Calculated properties

[r²SCAN+rVV10] bismuth bromide (BiBr) in Pnma, #62: volume = 34.5 Å³/atom; vs expt.: BiBr (C2/m): volume 33.90 Å³/atom (diffraction)
[r²SCAN+rVV10] cesium barium oxide (Cs2BaO2) in P-3m1, #164: density = 5.34 g/cm³, energy above competing phases = 7 meV/atom, cohesive energy = 3.74 eV/atom
[HSE06] LiB2N2I in Imm2: calculated least direct gap = 5.41 eV
[r²SCAN, from the optical spectrum] rhodium iridium oxide (RhIrO4) in Cmmm, #65: plasma energy of the free electrons = 3.30 eV